Computed values

According to DFT (r2SCAN), In3Ni2Sr3 in C2/m, no. 12 has a G of 20.3 GPa, a Young's modulus of 51.8 GPa, a Poisson's ratio σ of 0.28, a D_calc of 5.54 g cm⁻³, a bulk modulus −V(∂P/∂V) of 37.9 GPa and an A^U of 2.1. According to DFT (r2SCAN), strontium tantalum oxynitride in Cc, no. 9 has a G of 106 GPa, a Young's modulus of 261 GPa, a Poisson's ratio σ of 0.23, a D_calc of 7.96 g cm⁻³, a bulk modulus −V(∂P/∂V) of 160 GPa and an A^U of 0.20. According to DFT (r2SCAN), columbite-type zinc metavanadate has a G of 61.4 GPa, a Young's modulus of 163 GPa, a Poisson's ratio σ of 0.33, a D_calc of 4.84 g cm⁻³, a bulk modulus −V(∂P/∂V) of 159 GPa and an A^U of 0.76. When ZnV2O6 (C2) is measured, the density is 4350 kg/m³. When ZnV2O6 (monoclinic ambient phase, C2/m) is measured, the bulk modulus is 129 GPa (300 K, high-pressure synchrotron powder XRD). According to r²SCAN+U, Be3Ge3Mn4O12S in P-43n, no. 218 has a G of 40.2 GPa, a Young's modulus of 108 GPa, a Poisson's ratio σ of 0.34, a D_calc of 3.78 g cm⁻³, a bulk modulus −V(∂P/∂V) of 111 GPa and an A^U of 0.25. According to r²SCAN+rVV10, BrCl3CsRe in Ama2, no. 40 has a G of 7.7 GPa, a Young's modulus of 20.3 GPa, a Poisson's ratio σ of 0.31, a D_calc of 4.70 g cm⁻³, a bulk modulus −V(∂P/∂V) of 18.2 GPa and an A^U of 0.20. According to DFT (r2SCAN), LaNi6Ge4 in P-6m2 has a G of 56.9 GPa, a Young's modulus of 152 GPa, a Poisson's ratio σ of 0.34, a D_calc of 8.44 g cm⁻³, a bulk modulus −V(∂P/∂V) of 155 GPa and an A^U of 0.09. At the DFT (r2SCAN) level, Bi4MgO8 in P-1, no. 2 shows a G of 43.0 GPa, a Young's modulus of 111 GPa, a Poisson's ratio σ of 0.29, a D_calc of 8.29 g cm⁻³, a bulk modulus −V(∂P/∂V) of 78.1 GPa and an A^U of 0.95. According to r²SCAN+rVV10, CuO5S2 in C2/c, no. 15 has a G of 9.6 GPa, a Young's modulus of 25.2 GPa, a Poisson's ratio σ of 0.32, a D_calc of 3.20 g cm⁻³, a bulk modulus −V(∂P/∂V) of 21.0 GPa and an A^U of 3.4. At the DFT (r2SCAN) level, MgTi5Ga3 in P63/mcm shows a G of 74.1 GPa, a Young's modulus of 183 GPa, a Poisson's ratio σ of 0.23, a D_calc of 5.38 g cm⁻³, a bulk modulus −V(∂P/∂V) of 115 GPa and an A^U of 0.16. According to r²SCAN+rVV10, Ba6Bi3O in Cmc21, no. 36 has a G of 7.0 GPa, a Young's modulus of 19.0 GPa, a Poisson's ratio σ of 0.36, a D_calc of 5.37 g cm⁻³, a bulk modulus −V(∂P/∂V) of 22.8 GPa and an A^U of 0.88. According to DFT (r2SCAN), Au4La2MgSn in P-3m1, no. 164 has a G of 19.3 GPa, a Young's modulus of 53.6 GPa, a Poisson's ratio σ of 0.39, a D_calc of 10.6 g cm⁻³, a bulk modulus −V(∂P/∂V) of 81.2 GPa and an A^U of 0.25. At the DFT (r2SCAN) level, Hf4N8Sc3Ti in R-3m, no. 166 shows a G of 187 GPa, a Young's modulus of 448 GPa, a Poisson's ratio σ of 0.20, a D_calc of 9.31 g cm⁻³, a bulk modulus −V(∂P/∂V) of 249 GPa and an A^U of 0.02. According to r²SCAN+U, Gd2O7W2 in I41/a, no. 88 has a G of 83.5 GPa, a Young's modulus of 220 GPa, a Poisson's ratio σ of 0.32, a D_calc of 9.38 g cm⁻³, a bulk modulus −V(∂P/∂V) of 199 GPa and an A^U of 0.02. At the r²SCAN+rVV10 level, Cs2AgTaS4 in Fddd shows a G of 7.7 GPa, a Young's modulus of 20.3 GPa, a Poisson's ratio σ of 0.32, a D_calc of 4.46 g cm⁻³, a bulk modulus −V(∂P/∂V) of 17.9 GPa and an A^U of 3.0. According to DFT (r2SCAN), Tutton's salt Cs2Mg(SO4)2·6H2O has a G of 9.3 GPa, a Young's modulus of 25.0 GPa, a Poisson's ratio σ of 0.34, a D_calc of 2.70 g cm⁻³, a bulk modulus −V(∂P/∂V) of 26.1 GPa and an A^U of 0.91. As measured, it has a density of 2.676 g/cm³ (293 K). According to DFT (r2SCAN), CrRh2Sc in P4/mmm, no. 123 has a G of 50.8 GPa, a Young's modulus of 138 GPa, a Poisson's ratio σ of 0.36, a D_calc of 8.28 g cm⁻³, a bulk modulus −V(∂P/∂V) of 164 GPa and an A^U of 3.4. According to DFT (r2SCAN), MgMnS4V in Imm2, no. 44 has a G of 24.2 GPa, a Young's modulus of 65.8 GPa, a Poisson's ratio σ of 0.36, a D_calc of 3.20 g cm⁻³, a bulk modulus −V(∂P/∂V) of 78.5 GPa and an A^U of 2.4. According to DFT (r2SCAN), CGaNbTa in P63mc, no. 186 has a G of 118 GPa, a Young's modulus of 296 GPa, a Poisson's ratio σ of 0.25, a D_calc of 10.3 g cm⁻³, a bulk modulus −V(∂P/∂V) of 199 GPa and an A^U of 0.30. According to DFT (r2SCAN), Mg5NiPd4 in P4/mmm, no. 123 has a G of 41.5 GPa, a Young's modulus of 110 GPa, a Poisson's ratio σ of 0.32, a D_calc of 6.58 g cm⁻³, a bulk modulus −V(∂P/∂V) of 104 GPa and an A^U of 2.1. According to DFT (r2SCAN), Sc2ZrAl6 in P6/mmm has a G of 78.2 GPa, a Young's modulus of 185 GPa, a Poisson's ratio σ of 0.19, a D_calc of 3.50 g cm⁻³, a bulk modulus −V(∂P/∂V) of 97.3 GPa and an A^U of 0.12. According to r²SCAN+U, Ho2NiB4O10 in P21/c has a G of 130 GPa, a Young's modulus of 325 GPa, a Poisson's ratio σ of 0.25, a D_calc of 6.49 g cm⁻³, a bulk modulus −V(∂P/∂V) of 214 GPa and an A^U of 0.04. At the DFT (r2SCAN) level, Cr4NiV5 in P4/mmm, no. 123 shows a G of 65.2 GPa, a Young's modulus of 170 GPa, a Poisson's ratio σ of 0.30, a D_calc of 6.87 g cm⁻³, a bulk modulus −V(∂P/∂V) of 145 GPa and an A^U of 0.59. According to DFT (r2SCAN), FeInPd6 in P4/mmm, no. 123 has a G of 52.0 GPa, a Young's modulus of 142 GPa, a Poisson's ratio σ of 0.36, a D_calc of 11.1 g cm⁻³, a bulk modulus −V(∂P/∂V) of 171 GPa and an A^U of 1.2. At the r²SCAN+rVV10 level, germanium diselenide in Fdd2, no. 43 shows a G of 12.7 GPa, a Young's modulus of 31.7 GPa, a Poisson's ratio σ of 0.25, a D_calc of 4.38 g cm⁻³, a bulk modulus −V(∂P/∂V) of 19.5 GPa and an A^U of 1.2. Measurements on GeSe2 (amorphous) find a shear modulus of 11 GPa, a Young's modulus of 27.5 GPa and a density of 4.22 g/cm³. At the DFT (r2SCAN) level, P3S2SnY6 in C2/m, no. 12 shows a G of 52.8 GPa, a Young's modulus of 131 GPa, a Poisson's ratio σ of 0.24, a D_calc of 4.75 g cm⁻³, a bulk modulus −V(∂P/∂V) of 82.6 GPa and an A^U of 0.74. At the DFT (r2SCAN) level, CaCu2Sc in P4/mmm, no. 123 shows a G of 27.1 GPa, a Young's modulus of 70.4 GPa, a Poisson's ratio σ of 0.30, a D_calc of 4.54 g cm⁻³, a bulk modulus −V(∂P/∂V) of 58.9 GPa and an A^U of 0.17. According to DFT (r2SCAN), GeTaTi in P-62m, no. 189 has a G of 88.8 GPa, a Young's modulus of 229 GPa, a Poisson's ratio σ of 0.29, a D_calc of 10.3 g cm⁻³, a bulk modulus −V(∂P/∂V) of 180 GPa and an A^U of 0.22. According to DFT (r2SCAN), spinel CdCr2Se4 in Fd-3m has a G of 28.1 GPa, a Young's modulus of 74.6 GPa, a Poisson's ratio σ of 0.33, a D_calc of 5.60 g cm⁻³, a bulk modulus −V(∂P/∂V) of 73.1 GPa and an A^U of 0.65. Experiment gives it a density of 5.675 g/cm³ (spinel, 298 K) and a bulk modulus of 81 GPa (powder, 300 K, synchrotron XRD in helium). According to r²SCAN+U, BiNiO6Sr2 in I4/m, no. 87 has a G of 57.4 GPa, a Young's modulus of 150 GPa, a Poisson's ratio σ of 0.31, a D_calc of 6.94 g cm⁻³, a bulk modulus −V(∂P/∂V) of 130 GPa and an A^U of 0.35. At the r²SCAN+U level, Fe3O8VZn2 in C2/m, no. 12 shows a G of 72.4 GPa, a Young's modulus of 192 GPa, a Poisson's ratio σ of 0.33, a D_calc of 5.28 g cm⁻³, a bulk modulus −V(∂P/∂V) of 185 GPa and an A^U of 0.38. At the DFT (r2SCAN) level, Mo4Ta3 in R-3m, no. 166 shows a G of 106 GPa, a Young's modulus of 279 GPa, a Poisson's ratio σ of 0.31, a D_calc of 13.3 g cm⁻³, a bulk modulus −V(∂P/∂V) of 246 GPa and an A^U of 0.31. At the DFT (r2SCAN) level, CaLaIrCu in Amm2 shows a G of 28.4 GPa, a Young's modulus of 74.3 GPa, a Poisson's ratio σ of 0.31, a D_calc of 7.67 g cm⁻³, a bulk modulus −V(∂P/∂V) of 63.4 GPa and an A^U of 0.08.